Calculated properties

At the HSE06 level, neutral Ge(Te) (site 2 of 3) in ordered GeSe0.25Te0.75 (Cm) (32-atom supercell) shows a calculated maximum bandgap in the neighbourhood of the Fermi energy of 0.360 eV and a calculated energy of the lowest unoccupied state relative to the highest occupied state of 0.000 eV. At the RS-DDH level, a neutral Ba interstitial in Ba2SrB2O6 (C2/m) (33-atom cell) shows a calculated maximum bandgap in the neighbourhood of the Fermi energy of 4.309 eV and a calculated energy of the lowest unoccupied state relative to the highest occupied state of 4.309 eV. At the HSE06 level, AlBN2 (P-4m2) shows a calculated maximum bandgap in the neighbourhood of the Fermi energy of 3.931 eV and a calculated energy of the lowest unoccupied state relative to the highest occupied state of 3.931 eV. Measurements on undoped MgO3Si (enstatite, Pbca) find a band gap of 8.8 eV (300 K, normal-incidence specular reflectance). At the HISS level, Ti(Mg) in MgO3Si perovskite (1 in every 8 substituted) shows a calculated maximum bandgap in the neighbourhood of the Fermi energy of 4.838 eV, a calculated energy of the lowest unoccupied state relative to the highest occupied state of 4.364 eV, a M_tot per cell of 2 Bohr magnetons and a maximum site-projected spin moment of 1.492 Bohr magnetons. At the HSE06 level, neutral V(As) (next to 3 B and 1 Ga) in As2BGa (P3m1) (36-atom supercell) shows a calculated maximum bandgap in the neighbourhood of the Fermi energy of 0.241 eV and a calculated energy of the lowest unoccupied state relative to the highest occupied state of 0.000 eV. As measured, undoped CuO2Sc (phase not stated) has an optical gap of 3.3 eV. According to GW (G0W0@HSE06), Y(Sc) in 2H-CuO2Sc (1 in every 8 substituted) has a calculated maximum bandgap in the neighbourhood of the Fermi energy of 3.816 eV and a calculated energy of the lowest unoccupied state relative to the highest occupied state of 3.816 eV. At the HSE06 level, Ga(Zn) (site 1 of 5) in MgSSe5Zn5 (Cm) (1 in every 15 substituted) shows a calculated maximum bandgap in the neighbourhood of the Fermi energy of 2.174 eV and a calculated energy of the lowest unoccupied state relative to the highest occupied state of 0.000 eV. According to PBEsol, neutral V(Na) (site 2 of 2) in MnNa2O4Si (Pc) (32-atom supercell) has a calculated maximum bandgap in the neighbourhood of the Fermi energy of 1.450 eV and a calculated energy of the lowest unoccupied state relative to the highest occupied state of 0.000 eV. At the SCAN+rVV10 level, F2Fe (Pa-3) shows a calculated maximum bandgap in the neighbourhood of the Fermi energy of 1.797 eV and a calculated energy of the lowest unoccupied state relative to the highest occupied state of 0.020 eV. Experiment gives GaP0.25As0.75 (alloy, F-43m) a band gap of 1.72 eV (film, photoluminescence). According to DD-r2SCANH, N(P) in ordered GaP0.25As0.75 (P-4m2) (1 in every 4 substituted) has a calculated maximum bandgap in the neighbourhood of the Fermi energy of 0.975 eV and a calculated energy of the lowest unoccupied state relative to the highest occupied state of 0.975 eV. As measured, Br5RbSn2 (I4/mcm) has a band gap of 3.08 eV (powder, diffuse reflectance). At the DD-RSH-CAM level, Br5RbSn2 (Fmmm) shows a calculated maximum bandgap in the neighbourhood of the Fermi energy of 3.847 eV and a calculated energy of the lowest unoccupied state relative to the highest occupied state of 3.847 eV. At the HSE06 level, Mo(Ti) in tialite (Al2O5Ti) (1 in every 6 substituted) (remark: doubtful) shows a calculated maximum bandgap in the neighbourhood of the Fermi energy of 2.400 eV. At the B3LYP level, AlO6SbSr2 (Fm-3m) shows a calculated maximum bandgap in the neighbourhood of the Fermi energy of 4.258 eV and a calculated energy of the lowest unoccupied state relative to the highest occupied state of 4.258 eV. At the vdW-DF-cx level, CrO2F2 (P21/c) (remark: doubtful: a label or description may not fit the structure that was computed) shows a calculated maximum bandgap in the neighbourhood of the Fermi energy of 2.735 eV and a calculated energy of the lowest unoccupied state relative to the highest occupied state of 2.735 eV. According to DD-r2SCANH, neutral Sr(Ba) (12-fold site) in Ba3O9SrTa2 (P6_3/m) (30-atom supercell) has a calculated maximum bandgap in the neighbourhood of the Fermi energy of 6.673 eV and a calculated energy of the lowest unoccupied state relative to the highest occupied state of 6.673 eV. As measured, undoped CaO3Sn (R-3) has a band gap of 4.4 eV (powder, optical absorption). At the HSE06 level, Gd(Ca) in ilmenite-type CaO3Sn (25% Gd-doped) shows a calculated maximum bandgap in the neighbourhood of the Fermi energy of 4.012 eV and a calculated energy of the lowest unoccupied state relative to the highest occupied state of 0.000 eV. According to HSE06, Pb7S3Se3Te (P1) has a calculated maximum bandgap in the neighbourhood of the Fermi energy of 0.866 eV and a calculated energy of the lowest unoccupied state relative to the highest occupied state of 0.866 eV. According to DD-RSH-CAM, Cs2LiBiCl6 (Fm-3m) has a calculated maximum bandgap in the neighbourhood of the Fermi energy of 5.959 eV and a calculated energy of the lowest unoccupied state relative to the highest occupied state of 5.959 eV. According to HSE06, Na2LiIrCl6 (R3) has a calculated maximum bandgap in the neighbourhood of the Fermi energy of 3.918 eV and a calculated energy of the lowest unoccupied state relative to the highest occupied state of 3.918 eV. At the HSE06 level, neutral Ar(i) in GdGe2MnO7 (Cmme) (44-atom supercell) shows a calculated maximum bandgap in the neighbourhood of the Fermi energy of 3.515 eV, a calculated energy of the lowest unoccupied state relative to the highest occupied state of 3.515 eV, a M_tot per cell of 44 Bohr magnetons and a maximum site-projected spin moment of 6.932 Bohr magnetons. At the LDA level, Br(F) (site 3 of 3) in AgF5Mg2 (Cmcm) (1 in every 30 substituted) shows a calculated maximum bandgap in the neighbourhood of the Fermi energy of 1.841 eV and a calculated energy of the lowest unoccupied state relative to the highest occupied state of 1.841 eV. According to N12-SX, neutral V(S) (site 9 of 9) in a sheet of HfS9SeSn4 (30-atom supercell) has a calculated maximum bandgap in the neighbourhood of the Fermi energy of 1.032 eV and a calculated energy of the lowest unoccupied state relative to the highest occupied state of 1.032 eV. In experiments on Cu2O2Sr (I41/amd), the band gap is 3.2 eV (p-type). At the HSE06 level, Cd(Cu) in Cu2O2Sr (I4_1/amd) (25% Cd-doped) shows a calculated maximum bandgap in the neighbourhood of the Fermi energy of 1.167 eV and a calculated energy of the lowest unoccupied state relative to the highest occupied state of 0.000 eV. As measured, undoped Mg2SiO4 (forsterite, Pnma) has an optical gap of 7.5 eV (single crystal, onset of absorption, possibly excitonic, band gap may be higher, optical transmission). According to HSE06, Cd substituting for Si in Mg2SiO4 (Fd-3m) (12.5% Cd) has a calculated maximum bandgap in the neighbourhood of the Fermi energy of 5.367 eV, a calculated energy of the lowest unoccupied state relative to the highest occupied state of 0.667 eV, a M_tot per cell of 2 Bohr magnetons and a maximum site-projected spin moment of 0.330 Bohr magnetons.